Calculated properties

At the DFT (r2SCAN) level, NbMoGa (space group I4mm) shows a volume per atom of 16.2 Å³ per atom.
According to DFT (r2SCAN), Zr2MoPd (space group P4/mmm) has a volume per atom of 18.5 Å³ per atom.
According to DFT (r2SCAN), Sc5AgAu4 (space group P4/mmm) has a volume per atom of 19.5 Å³ per atom.
At the DFT (r2SCAN) level, Y3Ni2Cu (space group P4/mmm) shows a volume per atom of 19.7 Å³ per atom.
At the DFT (r2SCAN) level, LiMg3(PO4)(P2O7) (space group Pnma) shows a volume per atom of 11.0 Å³ per atom. As measured, it has a volume of 11.06 Å³/atom (298 K, diffraction).
According to r²SCAN+rVV10, Ba6PSe2I3 (space group C2/m) has a volume per atom of 38.9 Å³ per atom.
According to r²SCAN+rVV10, Sr3Ag2Sb3 (space group Cmcm) has a volume per atom of 29.0 Å³ per atom.
According to r²SCAN+U+rVV10, Ti2BrCl3 (space group Pmn2_1) has a volume per atom of 24.2 Å³ per atom.
At the DFT (r2SCAN) level, Y2IrInC (space group P4/mmm) shows a volume per atom of 20.0 Å³ per atom.
At the DFT (r2SCAN) level, Sr2MnGaS5 (space group P1) shows a volume per atom of 22.5 Å³ per atom.
At the r²SCAN+rVV10 level, SrCa2PbS4 (space group Imma) shows a volume per atom of 24.8 Å³ per atom.
At the DFT (r2SCAN) level, La2GeSi (space group Amm2) shows a volume per atom of 26.5 Å³ per atom.